Calculated properties

compound & symmetry & case & measured & functional & cell volume per atom [Å3/atom] \\
\hline
rock-salt CNb & - & at 7.5 GPa & CNb (Fm-3m) at ambient pressure: volume 11.16 Å³/atom (diffraction) & PET-OMAD-S (machine-learned potential) & 10.7 \\
BaGaGeH & P3m1, no. 156 & - & - & PET-OMAD-S (machine-learned potential) & 20.6 \\
ordered ZnTe0.75S0.25 & P-43m, no. 215 & - & - & DFT-PBEsol & 25.6 \\
Ta & Im-3m & -1% biaxial strain in the (001) plane & unstrained Ta (Im-3m): volume 18.06 Å³/atom (diffraction) & CHGNet 0.3.0 (machine-learned potential) & 18.3 \\
low quartz (O2Si) & - & at 4 GPa & O2Si (P3221) at ambient pressure: volume 12.56 Å³/atom (diffraction) & DFT-PBEsol & 11.7 \\
2H-SiC & P63mc & +3% biaxial strain in the (0001) plane & unstrained SiC (P63mc): volume 10.34 Å³/atom (diffraction) & PBEsol+D3(BJ) & 10.9 \\
As2Cd2Sr & P-3m1, no. 164 & - & - & DFT (LDA) & 24.1 \\
osbornite (NTi) & - & +3.6% uniaxial strain along [001] & unstrained NTi (Fm-3m): volume 9.49 Å³/atom (diffraction) & MEAM (force field) & 9.8 \\